We ran vdW-DF2 on chalcopyrite AgInS2 (space group I-42d) and found that its volume is 28 Å³/atom. When it is measured, the volume is 24.16 Å³/atom (diffraction).